Calculated properties

[PBE0@PBE] Sn2PtS2Se4 (Cm, #8), atomically thin sheet, 2 monolayers: theoretical lowest direct bandgap = 2.137 eV
[GGA-PBEsol] RuAsN(100) slab (Pmn21, #31), 5.7 Å thin film (remark: doubtful: the gap is so narrow that the bands may be crossed or inverted): theoretical lowest direct bandgap = 0.107 eV
[GLLB-SC] WMoS2Se2 (Pm, #6), atomically thin sheet, thickness 1 layer: theoretical lowest direct bandgap = 2.183 eV [expt.: WMoS2Se2 (alloy, P63/mmc): optical gap 1.74 eV (nanostructure, UV-Vis absorbance)]
[HSE06@PBE] Pb2Bi2Te5(010) slab (Cm, #8), 6.3 Å thin film: theoretical lowest direct bandgap = 1.433 eV
[r²SCAN] Sc2GaN3(100) slab (Cmc21, #36), 5.4 Å thin film: theoretical lowest direct bandgap = 1.359 eV
[HSE06@PBE] antifluorite dipotassium telluride(111) slab, 19.0 Å thin film: theoretical lowest direct bandgap = 2.814 eV
[HSE] rutile (titania): theoretical lowest direct bandgap = 3.385 eV [expt.: smallest direct gap 3.2 eV (rutile)]
[PBE0@PBE] GeSiO4 (C2221): theoretical lowest direct bandgap = 6.722 eV
[LDA] β-Zr2N2S(11-20) slab, 5.4 Å thin film: theoretical lowest direct bandgap = 1.471 eV
[GLLB-SC] ZrSn2S3Se3 (Cm), sheet, 1 layer: theoretical lowest direct bandgap = 1.667 eV
[r²SCAN] SnSiGe2 (Pmn21), (100) surface, 8.2 Å film, hydrogen-capped: theoretical lowest direct bandgap = 1.361 eV
[PBEsol+D3(BJ)] ordered InTe0.5Se0.5 (R3m, #160): theoretical lowest direct bandgap = 0.217 eV
[r²SCAN] ZrS2 (P21/c), (010) surface, 12.7 Å film: theoretical lowest direct bandgap = 1.316 eV
[AM05] MgZnO2 (C2/m), (100) surface, 19.3 Å film: theoretical lowest direct bandgap = 2.464 eV [expt.: MgZnO2 (alloy, P63mc): band gap 4.5 eV (film)]
[HSE] B8 magnesium telluride(10-10) slab, 10.9 Å thin film: theoretical lowest direct bandgap = 2.360 eV [expt.: bulk MgTe (F-43m): band gap 3.5 eV (quoted in the Experimental column of Table 1)]
[r²SCAN+D3(BJ)] CdZnCl2Br2 (Cm, #8), atomically thin sheet, thickness 1 layer: theoretical lowest direct bandgap = 4.308 eV